AgAuTa (space group P4/nmm) by r²SCAN → resistivity from phonons at 300 K (in the basal plane) 8.267 μΩ cm, resistivity from phonons at 300 K (along c) 25.74 μΩ cm, electron-phonon coupling constant λ 0.317, electrons' mean free path at 300 K 15.05 nm
Zr3Ti (space group Pm-3m) by r²SCAN → resistivity from phonons at 300 K (in the basal plane) 43.09 μΩ cm, resistivity from phonons at 300 K (along c) 43.37 μΩ cm, electron-phonon coupling constant λ 1.336, electrons' mean free path at 300 K 1.671 nm
NbTiGeC (space group P-6m2) by r²SCAN → resistivity from phonons at 300 K (in the basal plane) 35.94 μΩ cm, resistivity from phonons at 300 K (along c) 64.75 μΩ cm, electron-phonon coupling constant λ 0.809, electrons' mean free path at 300 K 3.079 nm
Sc4SbS4 (space group I4/m), in the Sc4AsS4 lattice by PBEsol → resistivity from phonons at 300 K (in the basal plane) 35.43 μΩ cm, resistivity from phonons at 300 K (along c) 26.21 μΩ cm, electron-phonon coupling constant λ 0.237, electrons' mean free path at 300 K 9.652 nm
AlNi2Nb (space group P4/mmm) by r²SCAN → resistivity from phonons at 300 K (in the basal plane) 10.30 μΩ cm, resistivity from phonons at 300 K (along c) 14.78 μΩ cm, electron-phonon coupling constant λ 0.345, electrons' mean free path at 300 K 8.302 nm [experimental value: AlNi2Nb (Fm-3m): electron–phonon coupling constant = 0.52 (by McMillan's formula, McMillan formula)]
NbTiCN (space group P-3m1) by r²SCAN (remark: doubtful) → resistivity from phonons at 300 K (in the basal plane) 62.26 μΩ cm, resistivity from phonons at 300 K (along c) 96.93 μΩ cm, electron-phonon coupling constant λ 0.341, electrons' mean free path at 300 K 5.491 nm
PdPtNb2 (space group I4/mmm), in the Nb2PtNi lattice by r²SCAN → resistivity from phonons at 300 K (in the basal plane) 9.295 μΩ cm, resistivity from phonons at 300 K (along c) 8.506 μΩ cm, electron-phonon coupling constant λ 0.361, electrons' mean free path at 300 K 9.476 nm
ZrNiZnAl (space group P-3m1), on the lattice of ZrNiAuAl by r²SCAN → resistivity from phonons at 300 K (in the basal plane) 99.32 μΩ cm, resistivity from phonons at 300 K (along c) 89.48 μΩ cm, electron-phonon coupling constant λ 0.611, electrons' mean free path at 300 K 3.722 nm
NbTaN (space group P-3m1) by r²SCAN → resistivity from phonons at 300 K (in the basal plane) 22.22 μΩ cm, resistivity from phonons at 300 K (along c) 14.62 μΩ cm, electron-phonon coupling constant λ 0.591, electrons' mean free path at 300 K 5.653 nm
HfZrNi4Al2 (space group P-6m2) by r²SCAN → resistivity from phonons at 300 K (in the basal plane) 19.67 μΩ cm, resistivity from phonons at 300 K (along c) 29.61 μΩ cm, electron-phonon coupling constant λ 0.425, electrons' mean free path at 300 K 5.511 nm
IrO2 (space group P42/mnm) by r²SCAN → resistivity from phonons at 300 K (in the basal plane) 7.354 μΩ cm, resistivity from phonons at 300 K (along c) 12.25 μΩ cm, electron-phonon coupling constant λ 0.166, electrons' mean free path at 300 K 15.53 nm [experimental value: resistivity = 28 μΩ cm (rutile, single crystal, in the basal plane, 300 K, resistivity), resistivity = 49 μΩ cm (rutile, single crystal, along c, 300 K, resistivity)]
Sn2Rh (space group I4/mcm), in the CoSn2 lattice by PBEsol → resistivity from phonons at 300 K (in the basal plane) 10.29 μΩ cm, resistivity from phonons at 300 K (along c) 22.72 μΩ cm, electron-phonon coupling constant λ 0.382, electrons' mean free path at 300 K 12.42 nm
GaIrMgSr (space group R3m) by r²SCAN → resistivity from phonons at 300 K (in the basal plane) 21.93 μΩ cm, resistivity from phonons at 300 K (along c) 156.6 μΩ cm, electron-phonon coupling constant λ 0.508, electrons' mean free path at 300 K 5.541 nm
Zr3N (space group R-3c) by r²SCAN → resistivity from phonons at 300 K (in the basal plane) 82.01 μΩ cm, resistivity from phonons at 300 K (along c) 49.54 μΩ cm, electron-phonon coupling constant λ 0.568, electrons' mean free path at 300 K 2.571 nm
HfPt5Al (space group P4/mmm) by r²SCAN → resistivity from phonons at 300 K (in the basal plane) 7.219 μΩ cm, resistivity from phonons at 300 K (along c) 16.56 μΩ cm, electron-phonon coupling constant λ 0.157, electrons' mean free path at 300 K 27.04 nm
Mo4TiNb2 (space group R3m) by r²SCAN → resistivity from phonons at 300 K (in the basal plane) 16.08 μΩ cm, resistivity from phonons at 300 K (along c) 14.11 μΩ cm, electron-phonon coupling constant λ 0.448, electrons' mean free path at 300 K 7.151 nm
PdPt3Y2Si2 (space group P3m1), in the Y2Pt3PdGa2 lattice by PBEsol → resistivity from phonons at 300 K (in the basal plane) 16.22 μΩ cm, resistivity from phonons at 300 K (along c) 47.17 μΩ cm, electron-phonon coupling constant λ 0.406, electrons' mean free path at 300 K 6.817 nm
NiW3Ta2 (space group R-3m) by r²SCAN (remark: doubtful) → resistivity from phonons at 300 K (in the basal plane) 73.51 μΩ cm, resistivity from phonons at 300 K (along c) 114.5 μΩ cm, electron-phonon coupling constant λ 1.030, electrons' mean free path at 300 K 1.273 nm
AlZr6In (space group P4/mmm) by r²SCAN → resistivity from phonons at 300 K (in the basal plane) 42.44 μΩ cm, resistivity from phonons at 300 K (along c) 45.69 μΩ cm, electron-phonon coupling constant λ 0.436, electrons' mean free path at 300 K 4.002 nm
Ni2ZrP2 (space group I4/mmm) by PBEsol → resistivity from phonons at 300 K (in the basal plane) 40.73 μΩ cm, resistivity from phonons at 300 K (along c) 41.24 μΩ cm, electron-phonon coupling constant λ 0.812, electrons' mean free path at 300 K 4.721 nm
Y3AuNiCuAl3 (space group P-6) by r²SCAN → resistivity from phonons at 300 K (in the basal plane) 39.54 μΩ cm, resistivity from phonons at 300 K (along c) 27.09 μΩ cm, electron-phonon coupling constant λ 0.424, electrons' mean free path at 300 K 4.783 nm
Ti6GaN (space group R-3) by r²SCAN → resistivity from phonons at 300 K (in the basal plane) 110.5 μΩ cm, resistivity from phonons at 300 K (along c) 59.41 μΩ cm, electron-phonon coupling constant λ 0.471, electrons' mean free path at 300 K 2.167 nm
LaAu4In2 (space group I4/mmm) by r²SCAN → resistivity from phonons at 300 K (in the basal plane) 24.84 μΩ cm, resistivity from phonons at 300 K (along c) 27.88 μΩ cm, electron-phonon coupling constant λ 0.454, electrons' mean free path at 300 K 7.385 nm
C15 ZrCo2 (space group Fd-3m), +1.6% uniaxial strain along [001], other dimensions held by r²SCAN → resistivity from phonons at 300 K (in the basal plane) 49.87 μΩ cm, resistivity from phonons at 300 K (along c) 48.67 μΩ cm, electron-phonon coupling constant λ 0.587, electrons' mean free path at 300 K 1.913 nm